Computed values

With MACE-MPA-0 (machine-learned potential), we obtain for orthorhombic strontium magnesium sulfide SrMgS₂ [#59] an incompressibility of 52 GPa.
With LDA (VWN), we obtain for cubic AgTaO₃ (using the KTaO₃ cell parameters) a theoretical bandgap of 1.5 eV.
Calculations on monoclinic C₆H₈N₂ [#14] (3 GPa) with GW (G0W0@r2SCAN) yield a theoretical bandgap of 4.8 eV.
Calculations on trigonal Au-Pd-Cu-Sn compound AuPd₂CuSn₂ [#156] (ε_[1-100] = +1%, uniaxial) with r2SCAN+D3(BJ)+SOC yield an average DOS within approximately ±0.2 eV of the Fermi level of 0.281 states/eV per atom, an energy difference ΔE with respect to the unstrained lattice of -0.566 meV per atom and a stress along the uniaxial loading direction (positive for tension) of -1.092 GPa.
Calculations on cubic Pd-Fe compound PdFe [#221] with GGA-PBEsol (remark: not the ground state) yield a V/N of 14 A^3/atom.
With BLYP, we obtain for tetragonal Mg-Ta-Ag compound MgTaAg₆ [#123] a theoretical bandgap of 0.0 eV.
Calculations on tetragonal Fe-Co-Ni compound Fe₅Co₄Ni [#83] with MACE-MPA-0 (machine-learned potential) (remark: without LO-TO splitting) yield a maximum zone-center phonon frequency (no LO-TO splitting) of 254 1/cm.
Calculations on tetragonal CaTiO3 [I4/mcm] (+1.5% uniaxial strain along [110]) with MACE-MPA-0 (machine-learned potential) yield a minimum optical phonon frequency ω_min at the Γ point (imaginary modes negative) of -155.9 1/cm.
Calculations on ZnHg3Te4 [P-43m] with MACE-MPA-0 (machine-learned potential) yield a longitudinal wave velocity of the polycrystalline aggregate of 2.845 km/s, a polycrystalline transverse sound velocity of 1.464 km/s and a Debye characteristic temperature from elastic data of 149.0 K.
Calculations on trigonal W₂MoS₂Se₂Te₂ [#156] (biaxially strained by +3% in the (0001) plane) with LDA yield a theoretical bandgap of 0.0 eV.
With r²SCAN, we obtain for monoclinic hafnium iridium silicide Hf₂IrSi₂ [#12] an average distance from the Ir site to its 4 nearest neighbors of 2.405 Å.
Calculations on rhombohedral MgHg₄SeTe₄ [#160] with r²SCAN yield a formation energy of -0.4 eV per atom.
With r2SCAN+D3(BJ), we obtain for monoclinic AgSbS₁₆F₆ [#15] (1 GPa) a minimum optical phonon frequency ω_min at the Γ point (imaginary modes negative) of 26.08 1/cm.
Calculations on tetragonal PrRhNiPbSb [#129] with WC yield a magnetic moment of 0.4 Bohr magnetons per atom.
With r²SCAN, we obtain for CrV2CN2 [Fmmm] (-0.5% biaxial strain in the (001) plane) (remark: doubtful) a V/N of 9 A^3/atom.
Calculations on monoclinic ZrO₂ [#14] (ε_[001] = -4.5%, uniaxial) with HSE06@PBE yield a theoretical smallest direct gap of 5.934 eV. When unstrained ZrO2 (monoclinic, P21/c) is measured, the smallest direct gap is 5.3 eV (electron energy loss spectroscopy).
With r2SCAN+rVV10, we obtain for orthorhombic tin bromide SnBr₂ [#62] (ε_[001] = +3%, uniaxial) an effective mass of electrons of 0.85 m₀.
Calculations on monoclinic magnesium tin chloride MgSn₂Cl₆ [#12] with G0W0+BSE yield a binding energy of the lowest Q = 0 exciton of 0.637 eV, a lowest dipole-allowed exciton energy of 4.366 eV and a n(589 nm) with excitonic effects of 2.159.
With PBEsol+DMFT, we obtain for orthorhombic La₂CoIr₃B₄C₂ [#21] a maximum dynamically screened moment of a d shell in the paramagnetic state of 0.505 Bohr magnetons, a maximum instantaneous local moment of a d shell of 1.500 Bohr magnetons and a quasiparticle mass renormalization of 1.321.
Calculations on tetragonal Cs₂HfBr₅I [#107] (biaxially strained by +1% in the (110) plane) with HSE06 (remark: doubtful) yield an effective mass of electrons of 1.56 m₀.
Calculations on tetragonal beryllium zinc telluride Be₄ZnTe₅ [#119] with GGA-PBEsol yield a directionally averaged hole effective mass (harmonic mean) of 0.284 m₀.
With r2SCAN50, we obtain for trigonal Hg₅ZnSe₅Te [#143] (biaxially strained by +2% in the (0001) plane) a theoretical smallest direct gap of 2.396 eV.
With rVV10, we obtain for triclinic C₆H₁₂Bi₂O₈ [#2] a formation energy of -0.6 eV per atom.
With MACE-MPA-0 (machine-learned potential), we obtain for tetragonal W-Cr-Mo compound W₂CrMo [#123] (remark: without LO-TO splitting) a maximum zone-center phonon frequency (no LO-TO splitting) of 283 1/cm.